[DD-RSH-CAM] scheelite-type CaWO₄, +3% uniaxial strain along [001]: calculated band gap = 7.55 eV
[DFT (PBEsol)] AgCu₂AsO₄ (Pmn2₁): volumetric mass density = 6.312 g cm⁻³, average distance from each atom to its closest neighbor = 1.856 Å, lattice parameter a = 6.651 Å, unit-cell parameter b = 5.090 Å, c-axis length = 5.811 Å, ⟨d_NN⟩ (O site, 4-fold coordination) = 2.090 Å
[MACE-MPA-0 (machine-learned potential)] In₃Sn₂ (P3̄m1) (remark: without LO-TO splitting): highest phonon wavenumber at q = 0 (without LO–TO splitting) = 108 1/cm
[DD-r²SCANH+SOC] ZrSnPtS₆ (Cm): calculated band gap = 1.96 eV
[DFT (r2SCAN)] BeCdSeTe (Pmm2), +0.5% biaxial strain in the (100) plane: volume per atom = 25.6 Å3/atom
[DFT (r2SCAN)] P₂Se₅ (Fdd2): average high-frequency dielectric constant = 5.147, orientationally averaged refractive index in the long-wavelength limit = 2.269
[DFT (r2SCAN)] FeAsO₄ (I4₁md) (remark: doubtful: the cell isn't fully relaxed): formation enthalpy = -1.32 eV atom⁻¹ [observed: FeAsO4 (P21/c): formation enthalpy = -899 kJ/mol, or -1.553 eV/atom (298.15 K, calorimetry)]
[HLE17] CdZn₃O₄ (P4̄3m): m_h* (harmonic average over directions) = 0.709 mₑ
[PET-OMat-S (machine-learned potential)] Al₃P₂Sb (I4̄m2), -1% biaxial strain in the (001) plane: volume per atom = 23.4 Å3/atom
[DFT (LDA)] HfRhPdSn (F4̄3m), on the lattice of HfRhNiSn (remark: without LO-TO splitting): highest phonon wavenumber at q = 0 (without LO–TO splitting) = 187 1/cm
[DFT (PBEsol)] MgCdZn₂O₄ (Pmm2): volume per atom = 12.7 Å3/atom
[DFT (r2SCAN)] Y₂Pt₃Si (R3̄m): electronic density of states near the Fermi level (within about 0.2 eV) = 0.363 states/eV per atom, directionally averaged bare plasma frequency = 4.744 eV, intraband plasma frequency ω_p (E ∥ ab) = 3.570 eV, Drude ħω_p (c-axis component) = 6.481 eV, mean ρ_0 × λ over crystal directions = 15.71 10⁻¹⁶ Ω m², ρ_0λ within the basal plane = 24.22 10⁻¹⁶ Ω m²